DFT results

| formula | space group | case | experiment | functional | remark | result |
|---|---|---|---|---|---|---|
| AlB2-type NbB2 | P6/mmm | - | - | rSCAN | - | atomic volume 9 Å³ per atom |
| tetragonal Zn2SeS | P-4m2, No. 115 | (001) in-plane biaxial strain of -1% | - | Stillinger-Weber (force field) | - | total energy per atom referenced to zero strain 1.374 meV atom⁻¹; average in-plane normal stress (+ tensile, − compressive) -1.031 GPa |
| tetragonal SnZrO3 | P4mm, No. 99 | - | - | r2SCAN+rVV10 | - | conduction-band effective mass 0.33 mₑ |
| stishovite (SiO2) | P42/mnm | - | optical gap = 8.75 eV (single crystal, 290 K, optical absorption threshold) | GW (G0W0 from LDA) | - | computed lowest direct band-gap energy E_dir 7.665 eV |
| orthorhombic Ti4CN3 | Pmmm, No. 47 | (010) in-plane biaxial strain of -1% | - | LDA | - | atomic volume 9 Å³ per atom |
| monoclinic AuSbV2O7 | C2, No. 5 | (001) biaxial strain, ε_∥ = +3%, ε_⊥ = 0 | - | LDA+U | doubtful | m_h* (harmonic average over directions) 1.820 mₑ |
| CaTiO3 | R3m | - | CaTiO3 (Pnma): formation enthalpy = -1660.6 kJ/mol (298 K) | MACE-MPA-0 (machine-learned potential) | - | formation energy from the elements -3.2 eV/atom |
| cubic zirconium nitride | - | (001) in-plane biaxial strain of +3% | unstrained ZrN (Fm-3m): volume = 11.99 Å³/atom (diffraction) | r²SCAN | - | atomic volume 13 Å³ per atom |
| zirconium disulfide | - | atomically thin sheet, +2% in-plane biaxial strain | - | GGA-PBEsol | - | computed electronic band gap 1.3 eV |
| KBiTi2O6 | Fm-3m | on the lattice of KBiHf2O6 | - | r²SCAN | - | mean distance to the closest neighbouring atom 2.223 angstrom; ⟨d_NN⟩ (Ti site, 6-fold coordination) 2.053 angstrom |
| triclinic InGa3Al2P2As4 | P1, No. 1 | P1 ordering, 36% unlike pairs | - | GFN1-xTB (tight binding) | - | atomic volume 23 Å³ per atom |
| alpha-quartz germanium dioxide | - | - | volume = 13.53 Å³/atom (diffraction) | rigid-ion Morse (force field) | - | atomic volume 17 Å³ per atom |
| rhombohedral Ge2BiSbTe5 | R3m, No. 160 | (0001) biaxial strain, ε_∥ = +1.6%, ε_⊥ = 0 | - | LDA | - | total energy per atom referenced to zero strain 4.783 meV atom⁻¹; average in-plane normal stress (+ tensile, − compressive) 1.551 GPa |
| monoclinic Sn8Se7Te | C2/m, No. 12 | - | - | r²SCAN | - | atomic volume 28 Å³ per atom |
| cubic nickel disilicide | Fm-3m, No. 225 | under +2.25% shear between [001] and [110] | - | SevenNet-l3i5 (machine-learned potential) | - | total energy per atom referenced to zero strain 0.491 meV atom⁻¹; shearing stress (τ) 0.524 GPa |
| cubic barium titanate | - | uniaxial strain ∥ [110]: +0.5% | - | r²SCAN | doubtful | m_h* (harmonic average over directions) 1.119 mₑ |
| 2H-SiC | P63mc | started as wurtzite | SiC (phase not stated): bulk modulus = 213 GPa (ceramic) | PET-OMat-S (machine-learned potential) | - | compression modulus 209 GPa |
| Mg4ZrSnO8 | P2/m | +4.5% biaxial strain in the (001) plane | - | rev-vdW-DF2 | - | conduction-band effective mass 0.37 mₑ |
| tetragonal Al3Sb | I4/mmm, No. 139 | - | - | PBE+D3(BJ) | - | atomic volume 19 Å³ per atom |
| rhombohedral K2ClBr | R-3m, No. 166 | (0001) in-plane biaxial strain of +1% | - | r²SCAN | - | atomic volume 34 Å³ per atom |
| orthorhombic Ti2NbAl5 | Pmm2, No. 25 | (100) in-plane biaxial strain of -1% | - | WC | - | density of states within about 0.2 eV of the Fermi energy 0.488 states/eV per atom |
| B2 PdMn | Pm-3m, No. 221 | - | - | GGA-PBE | not the ground state | total magnetic moment per atom 2.2 μB/atom |
| CaZn2AsBi | P3m1 | - | - | LDA | - | formation energy from the elements -0.5 eV/atom |
| cubic barium zirconate | Pm-3m, No. 221 | - | shear modulus = 103 GPa (cubic perovskite), Young's modulus = 243 GPa | GGA-PBEsol | - | Voigt–Reuss–Hill shear modulus 98.52 GPa; polycrystalline Young's modulus (Hill) 246.2 GPa; stiffness matrix element C11 323.5 GPa; stiffness matrix element C12 84.04 GPa; stiffness matrix element C44 86.46 GPa |